With HSE06+D3(BJ), we obtain for C8H7BrO2Ru [P-1] a calculated E<sub>g</sub> of 3.83 eV.
Calculations on β-silver bismuth selenide with HSE06 yield a calculated E<sub>g</sub> of 0.80 eV. As measured, AgBiSe2 (P-3m1) has a band gap of 0.6 eV (at an unstated temperature).
Calculations on tetragonal Ba<sub>4</sub>SbTe<sub>2</sub>I [I4/mmm] with GW (G0W0 from r²SCAN) yield a calculated E<sub>g</sub> of 1.59 eV.
With GW (G0W0 from r²SCAN), we obtain for trigonal MgPb<sub>2</sub>Zn<sub>3</sub>Te<sub>6</sub> [P3m1] (on the lattice of MgHg2Zn3Te6) a calculated E<sub>g</sub> of 1.20 eV.
With BEEF-vdW, we obtain for VNO2F6 [C2/m] a calculated E<sub>g</sub> of 3.01 eV.
Calculations on triclinic Hg<sub>2</sub>Cd<sub>2</sub>S<sub>2</sub>TeSe [P1] with SCAN0 yield a calculated E<sub>g</sub> of 1.11 eV.
With PBEsol, we obtain for monoclinic ordered Sb<sub>2</sub>S<sub>0.5</sub>Se<sub>2.5</sub> [C2/m] (-1.2% biaxial strain in the (001) plane) a calculated E<sub>g</sub> of 0.00 eV.
Calculations on trigonal ordered Si<sub>0.5</sub>Ge<sub>0.5</sub> [P3m1] with HSE06 yield a calculated E<sub>g</sub> of 1.01 eV. When Si0.5Ge0.5 (alloy, amorphous) is measured, the optical gap is 1.43 eV (film, hydrogenated a-Si,Ge:H, about 50 at.% Ge, magnetron sputtered, Tauc plot).
With HISS, we obtain for monoclinic ZrSi<sub>3</sub>S<sub>8</sub> [C2/m] a calculated E<sub>g</sub> of 1.45 eV.
Calculations on hexagonal SnTe<sub>2</sub> (tin ditelluride) [P6<sub>3</sub>mc] (-2% biaxial strain in the (0001) plane) with HSE06 yield a calculated E<sub>g</sub> of 0.00 eV.
With r²SCAN+SOC, we obtain for tetragonal InTiTe<sub>2</sub> [P4/mmm] a calculated E<sub>g</sub> of 0.00 eV.
With HSE06, we obtain for trigonal BaFeRhO<sub>6</sub> [P312] (at 1.5 GPa) (remark: doubtful) a calculated E<sub>g</sub> of 1.64 eV.
With LDA, we obtain for L21-TiNi<sub>2</sub>Al (-1.6% biaxial strain in the (001) plane) a calculated E<sub>g</sub> of 0.00 eV. Measurements on unstrained TiNi2Al (Heusler, Fm-3m) find a band gap of 0 eV (a metal, no gap).
With MS2, we obtain for trigonal Fe<sub>2</sub>Rh<sub>3</sub>Ge [P-3m1] a calculated E<sub>g</sub> of 0.00 eV.
Calculations on MgZn5S3Te3 [P3m1] with HSE06@PBE yield a calculated E<sub>g</sub> of 1.30 eV.
With LDA, we obtain for VH4 [C2/c] (on the lattice of SnH4) a calculated E<sub>g</sub> of 0.00 eV.
With WC, we obtain for hcp iron [P6<sub>3</sub>/mmc] (spins 120° spiral) a calculated E<sub>g</sub> of 0.00 eV. Experimentally, Fe (Im-3m) has a band gap of 0 eV (a metal, no gap).
With r²SCAN, we obtain for orthorhombic LiNaTa<sub>2</sub>O<sub>6</sub> [Amm2] a calculated E<sub>g</sub> of 3.07 eV.
With HISS, we obtain for tetragonal Ta<sub>8</sub>Co<sub>2</sub>AlGa [P422] (-2% biaxial strain in the (001) plane) a calculated E<sub>g</sub> of 0.00 eV.
Calculations on trigonal InGeP [P3m1] (+1.5% biaxial strain in the (0001) plane, other dimensions held) with SG4 yield a calculated E<sub>g</sub> of 0.00 eV.
With PBEsol, we obtain for tetragonal CaCuAsF [P4/nmm] (-0.5% uniaxial strain along [100]) a calculated E<sub>g</sub> of 0.00 eV.
Calculations on tetragonal Cu<sub>2</sub>ZnSnS<sub>4</sub> (CZTS) [I-4] (at 16 GPa) with HSE06 yield a calculated E<sub>g</sub> of 1.90 eV.
Calculations on ScIn2Al2N5 [R3m] (R3m order with 20% unlike pairs) with GAM yield a calculated E<sub>g</sub> of 1.02 eV.
Calculations on monoclinic SrAg<sub>2</sub>S<sub>2</sub> [C2/c] with PBEsol (remark: doubtful: it relaxed to a cell whose proportions differ from the given one's by over 8%) yield a calculated E<sub>g</sub> of 0.78 eV.
With PBE0-1/3, we obtain for Cd4GeSiO8 [P2/m] a calculated E<sub>g</sub> of 3.93 eV.
Calculations on InB2N3 [P63/m] (at 1 GPa) with HSE06 yield a calculated E<sub>g</sub> of 2.97 eV.
With vdW-DF2, we obtain for tetragonal Ni<sub>7</sub>GeSi<sub>6</sub> [P4/mmm] a calculated E<sub>g</sub> of 0.00 eV.
With HSE06, we obtain for Au2Co2TeO6 [C2/m] (+1.5% biaxial strain in the (010) plane) a calculated E<sub>g</sub> of 1.15 eV.
With HSE06+D3(BJ), we obtain for trigonal BiSbSe<sub>2</sub>Te [P3m1] a calculated E<sub>g</sub> of 0.70 eV. In the lab, BiSbSe2Te (alloy, R-3m) shows a band gap of 0.16 eV (300 K, onset of infrared transmittance).
Calculations on orthorhombic WCoFe<sub>6</sub> [Fmmm] with r²SCAN yield a calculated E<sub>g</sub> of 0.00 eV.
Calculations on monoclinic BaCF [C2/m] (+3% shear strain between [100] and [010]) with N12 yield a calculated E<sub>g</sub> of 3.49 eV.
Calculations on orthorhombic In<sub>2</sub>GeS [Pmn2<sub>1</sub>] with sX-LDA yield a calculated E<sub>g</sub> of 0.00 eV.